First-principles data

We ran PBE on zirconium diphosphide [Pnma] and found that its density of states within about 0.4 eV of the Fermi level is 0.180 states/eV per atom.

When the (0 1 0) face of YSc$_{2}$N$_{3}$ [C2/m] (9.9 Å slab) is calculated with PBE, the ionization energy is 2.90 eV.

When the (110) surface of TiVGe2Si2 [F222] (10.3 Å film) is calculated with PBEsol, the mean distance to the nearest neighbour is 2.495 Å, the distance between the film's outermost nuclei is 9.629 Å and the shortest distance between two atoms is 2.405 Å.

We ran PBEsol on the (11-20) face of cadmium tin phosphide [P3m1] (8.3 Å slab) and found that its surface energy is 0.48 J/m².

When the (0 0 1) face of Ti$_{2}$NbN$_{3}$ [I4/mmm] (19.2 Å slab) is calculated with PBEsol, the surface energy is 1.55 J/m².

We ran PBEsol on the (1 0 0) face of CoCuAl$_{2}$ [Pmn2$_{1}$] (6.2 Å slab) and found that its density of states within about 0.2 eV of the Fermi level is 0.697 states/eV per atom.

We ran rev-vdW-DF2 on TaSnSe4 [P2/m] and found that its volume is 25.0 Å³ per atom.

When InAl5N6 [P3m1] is calculated with mBJ, the calculated widest gap near the Fermi level is 2.264 eV and the calculated gap between filled and empty levels is 2.264 eV.

When a substitutional gallium impurity at the lead site (Ga$_\text{Pb}$) (site 2 of 2) in Pb$_{3}$Se$_{2}$Te [C2/m] (1 of 15 replaced) is calculated with PBE, the lattice constant a is 7.679 Å, the lattice constant b is 13.58 Å, the lattice constant c is 4.464 Å, the mean distance from the doped site to its 6 nearest neighbours is 3.105 Å and the change in volume per atom is -0.771 %.

We ran PBE+D3(BJ) on a freestanding sheet of W$_{2}$S$_{3}$Se [Cm] (5 layers thick) (remark: doubtful) and found that its work function is 5.48 eV.

We ran PET-MAD-S 1.6+D3(BJ) (machine-learned potential) on In$_{3}$P$_{2}$As [Imm2] (remark: without LO-TO splitting) and found that its highest zone-center phonon is 326 cm⁻¹.

When the (0 1 0) face of nickel trialuminide [C2/m] (6.9 Å slab) is calculated with PBE (remark: doubtful: it includes the strain energy of another functional's geometry), the surface energy is 1.13 J/m².

When the (11-20) face of CdHgSeTe [R3m] (8.9 Å slab) is calculated with PBE+D3 (remark: doubtful: it includes the strain energy of another functional's geometry), the surface energy is 0.30 J/m².

We ran PBE on B27 titanium monosilicide and found that its lattice constant a is 6.534 Å, its lattice constant b is 3.647 Å, its lattice constant c is 5.006 Å, its density is 4.230 g/cm³, its mean distance to the nearest neighbour is 2.486 Å and its shortest distance between two atoms is 2.406 Å. In the lab, TiSi (Pnma) shows a = 6.55, b = 3.64, c = 4.99 Å (published cell of synthetic TiSi, on the paper's own axes) and a density of 4.34 g/cm³ (FeB type).

We ran PBEsol on a substitutional sulfur impurity at the phosphorus site (S$_\text{P}$) in tungsten phosphide [I4$_{1}$md] (1 of 18 replaced) and found that its density of states within about 0.4 eV of the Fermi level is 0.511 states/eV per atom.

We ran r2SCAN on the (11-20) face of GaAlAsSb [P3m1] (4.2 Å slab) and found that its mean distance to the nearest neighbour is 2.449 Å, its distance between the film's outermost nuclei is 2.858 Å and its shortest distance between two atoms is 2.396 Å.